{"compound": "Rb2YbCuCl6", "space_group": "Fm-3m", "method": "r2SCAN+rVV10", "magnetisation [T]": 0.045, "spin polarisation at Fermi level [%]": -100}
{"compound": "Ca5Si3", "space_group": "I4/mcm", "method": "r²SCAN", "energy of formation [eV per atom]": -0.56, "measured": "formation enthalpy = -442.4 kJ/mol, or -0.5731 eV/atom (powder, 298 K, Knudsen effusion mass spectrometry and microbalance)"}
{"compound": "CaSnSe2", "space_group": "R-3m", "method": "r2SCAN+rVV10 shifted to the HSE06 gap", "calculated onset above band gap [eV]": 0.50, "onset of direct absorption at 10 per μm [eV]": 2.66, "direct absorption at 589 nm [per μm]": 1.6, "efficiency of an ideal solar cell 0.5 μm thick by direct absorption [%]": 20.9}
{"compound": "La8Ga2Al", "space_group": "C2/m", "method": "r²SCAN", "nearest neighbours (La–Ga) [Å]": 3.12, "nearest neighbours (La–La) [Å]": 3.21, "nearest neighbours (La–Al) [Å]": 3.30}
{"compound": "Sc4GaTe", "space_group": "Pnma", "method": "r²SCAN", "states at the Fermi level per eV per atom of its element (Sc 3d)": 0.77, "states at the Fermi level per eV per atom of its element (Ga 4s)": 0.012, "states at the Fermi level per eV per atom of its element (Ga 4p)": 0.19, "states at the Fermi level per eV per atom of its element (Te 5s)": 0.006, "states at the Fermi level per eV per atom of its element (Te 5p)": 0.044}
{"compound": "CuNiGe2O6", "space_group": "C2/c", "method": "HSE", "calculated band gap [eV]": 3.52}
{"compound": "Gd3Cu4Ge4", "space_group": "Immm", "method": "r²SCAN", "mean Bader basin volume (Gd) [Å³]": 17.2, "mean Bader basin volume (Cu) [Å³]": 14.7, "mean Bader basin volume (Ge) [Å³]": 21.5}
{"compound": "Ba2Cd2Sb3", "space_group": "C2/m", "method": "r2SCAN+rVV10", "calculated least direct gap [eV]": 0.27, "calculated band gap with spin-orbit coupling [eV]": 0.18}
{"compound": "La2PtZnIn", "space_group": "P21/m", "method": "r²SCAN", "interband ε2 (3 eV)": 10, "interband ε2 (5 eV)": 7.9}
{"compound": "Tl2Sr3I8", "space_group": "C2/m", "method": "r2SCAN+rVV10", "hole mass (along [10−1]) [m_e]": 1.7, "hole mass (along b) [m_e]": 4.0, "hole mass (at 22° from the normal to the ab plane) [m_e]": 4.6}
{"compound": "TbAgSn", "space_group": "P63mc", "system": "119Sn Mössbauer spectrum", "method": "r²SCAN", "isomer shift against CaSnO3 or SnO2 (Sn) [mm/s]": 1.70, "quadrupole splitting (Sn) [mm/s]": -0.50, "field gradient Vzz (Sn) [×10²¹ V/m²]": 6.08, "field gradient's asymmetry (Sn)": 0.00}
{"compound": "LiBa2Ag3Sb4", "space_group": "P-4m2", "method": "r2SCAN+rVV10", "mean Bader charge (Li) [e]": 0.86, "mean Bader charge (Ba) [e]": 1.32, "mean Bader charge (Ag) [e]": -0.28, "mean Bader charge (Sb) [e]": -0.66}
{"compound": "Pt9Ag3B5", "space_group": "P-62m", "method": "r²SCAN", "unscreened plasma energy of free electrons [eV]": 3.63, "least unscreened plasma energy over polarisations [eV]": 2.38, "lowest plasmon [eV]": 20.21, "plasmonic quality −ε1/ε2 at 633 nm": 0.02, "sunlight absorbed by an opaque piece [%]": 41, "daylight through a 10 nm film [%]": 22}
{"compound": "SrY4S5", "space_group": "C2/m", "method": "r²SCAN", "mean Bader basin volume (Sr) [Å³]": 17.4, "mean Bader basin volume (Y) [Å³]": 15.6, "mean Bader basin volume (S) [Å³]": 28.3}
{"compound": "CaLaNiCu", "space_group": "Amm2", "method": "r²SCAN", "colour CIELAB (L*)": 79, "colour CIELAB (a*)": -2, "colour CIELAB (b*)": 2, "colour CIELAB (C*)": 3}
{"compound": "TlPbHgCl5", "space_group": "C2/c", "method": "r2SCAN+rVV10", "energy of formation [eV per atom]": -1.10}
{"compound": "Sr2SnN", "space_group": "Cmcm", "method": "r2SCAN+rVV10", "states at Fermi level with spin-orbit coupling [per eV per atom]": 0.24}
{"compound": "La2ZnSb4", "space_group": "P-4m2", "method": "r2SCAN+rVV10", "nearest neighbours (Zn–Sb) [Å]": 2.66, "nearest neighbours (Sb–Sb) [Å]": 3.12, "nearest neighbours (La–Sb) [Å]": 3.29}
{"compound": "Sr2ScPt4Ge3", "space_group": "P-4m2", "method": "r²SCAN", "colour CIELAB (L*)": 72, "colour CIELAB (a*)": -1, "colour CIELAB (b*)": 2, "colour CIELAB (C*)": 2}
{"compound": "NbNiCu", "space_group": "Immm", "method": "r²SCAN", "permittivity at 633 nm (ε1)": 6.5, "permittivity at 633 nm (ε2)": 23}
{"compound": "KPdNpTe3", "space_group": "P2_1/m", "method": "r2SCAN+rVV10", "energy of formation [eV per atom]": -0.98}
{"compound": "WMnNi6", "space_group": "P4/mmm", "method": "r²SCAN", "resistivity times mean free path along worst axis [×10⁻¹⁶ Ω m²]": 84.4}
{"compound": "Na2LiMn(CO3)(PO4)", "space_group": "P2_1/m", "method": "r2SCAN+U", "volume [Å³ per atom]": 11.8}
{"compound": "CaMg4Ag2", "space_group": "Cmmm", "method": "r²SCAN", "volume [Å³ per atom]": 23.1}